[DFT-r2SCAN] NbRuB in Pmma: V/N = 12.2 A^3/atom
[DFT-r2SCAN] Bi2InSr in P4/mmm, tetragonal: V/N = 31.3 A^3/atom
[DFT-r2SCAN] CeHf3N4 in R-3m, rhombohedral: V/N = 12.5 A^3/atom
[r2SCAN+D4] Ge5Se6 in R-3m, rhombohedral: V/N = 22.6 A^3/atom
[r2SCAN+rVV10] CdTe: V/N = 34.6 A^3/atom; vs lab value: volume = 34.01 Å³/atom (diffraction)
[r2SCAN+rVV10] Ac5Sb4Te in Immm, orthorhombic: V/N = 38.5 A^3/atom
[DFT-HSE06] BeGeN2 in Pna21: V/N = 9.1 A^3/atom
[DFT-HSE06] La2W3O12 in C2/c: V/N = 15.3 A^3/atom
[r2SCAN+U] Li4Sn5O12 in C2/c: V/N = 12.0 A^3/atom
[DFT-r2SCAN] As2La3S in Immm, orthorhombic: V/N = 28.4 A^3/atom
[DFT-r2SCAN] LiY2Sn6 in Cmmm: V/N = 24.9 A^3/atom
[DFT-r2SCAN] CoGa2Zr6 in P-62m, hexagonal: V/N = 19.8 A^3/atom